First-principles data

ordered In0.5Al0.5P in No. 115 / HSE06@PBE / calculated bandgap energy: 2.3 eV; vs measured: In0.5Al0.5P (zincblende random alloy, F-43m): smallest direct gap = 2.6 eV (film, low-temperature optical absorption)
rhombohedral GeTe, biaxial ε∥ = +2%, (0001) plane / r²SCAN / strain along the (0001) plane normal: -2.001 %